{"formula": "Mg2Hf2GeO8", "sg": "C2, No. 5", "xc": "DFT-PBEsol", "wavenumber of the lowest-lying optical phonon at the Brillouin zone centre (negative if imaginary) [1/cm]": 91.29, "average electronic part of the relative permittivity": 3.882, "zero-frequency electronic refractive index (directional average)": 1.970}
{"formula": "1T-hafnium(IV) sulfide", "xc": "r2SCAN+rVV10", "average volume per atom [Å³/atom]": 22}
{"formula": "Ag2CdSiS4", "sg": "Pmn21, No. 31", "case": "under +1.2% shear between [010] and [100]", "xc": "PET-OMAD-S (machine-learned potential)", "wavenumber of the lowest-lying optical phonon at the Brillouin zone centre (negative if imaginary) [1/cm]": 35.45}
{"formula": "Ag2SbAlS4", "sg": "I-4, No. 82", "xc": "DFT (r2SCAN)", "remark": "without LO-TO splitting", "highest phonon wavenumber at q = 0 (without LO–TO splitting) [1/cm]": 404}
{"formula": "PtO2F", "sg": "C2221, No. 20", "xc": "DFT (r2SCAN)", "remark": "without LO-TO splitting", "highest phonon wavenumber at q = 0 (without LO–TO splitting) [1/cm]": 1005}
{"formula": "Y2CoRu3P4", "sg": "C222, No. 21", "xc": "DFT-PBEsol", "remark": "without LO-TO splitting", "highest phonon wavenumber at q = 0 (without LO–TO splitting) [1/cm]": 425}
{"formula": "Mg2LaHgP3", "sg": "P63/mmc, No. 194", "case": "+2.4% axial strain in the [11-20] direction", "xc": "DFT-PBEsol", "strain energy E_s [meV per atom]": 3.736, "axial stress under uniaxial loading (tensile positive) [GPa]": 2.373}
{"formula": "NaMgAs", "sg": "F-43m", "xc": "hybrid DFT (HSE06)", "calculated smallest direct gap [eV]": 1.714}
{"formula": "hafnium germanate (HfGeO4)", "sg": "Pmmm, No. 47", "xc": "PET-OMAD-S (machine-learned potential)", "average volume per atom [Å³/atom]": 11, "measured": "HfGeO4 (I41/a): volume 10.34 Å³/atom (diffraction)"}
{"formula": "tellurium (Te)", "sg": "P3121, No. 152", "case": "at a pressure of 2 GPa", "xc": "DFT-PBEsol", "remark": "without LO-TO splitting", "highest phonon wavenumber at q = 0 (without LO–TO splitting) [1/cm]": 127, "measured": "Te (crystalline tellurium (helical chains), P3121) at ambient pressure: highest zone-centre phonon 144 cm⁻¹ (Raman spectroscopy)"}
{"formula": "YCuAu2", "sg": "I4/mmm", "xc": "BEEF-vdW", "near-Fermi-level density of states (DOS, window half-width ≈ 0.2 eV) [states/eV per atom]": 0.497, "average band velocity magnitude at E_F [10⁵ m/s]": 7.102}
{"formula": "HfRuTi2N2", "sg": "Pm", "xc": "hybrid DFT (HSE06)", "calculated band-gap energy [eV]": 0.0}
{"formula": "Pd5Pt", "sg": "P4/mmm, No. 123", "xc": "OFR2", "average volume per atom [Å³/atom]": 15}
{"formula": "ordered Cd0.4Hg0.6Se", "sg": "R3m, No. 160", "xc": "DFT (r2SCAN)", "wavenumber of the lowest-lying optical phonon at the Brillouin zone centre (negative if imaginary) [1/cm]": 17.18}
{"formula": "rock-salt lead sulphide", "case": "under +4.5% shear between [110] and [001]", "xc": "hybrid DFT (HSE06)", "calculated band-gap energy [eV]": 0.5, "measured": "unstrained PbS (galena, Fm-3m): band gap 0.4 eV"}
{"formula": "In3Al2AsSb4", "sg": "R3m, No. 160", "case": "at a pressure of 2 GPa", "xc": "DFT-PBEsol", "average volume per atom [Å³/atom]": 30}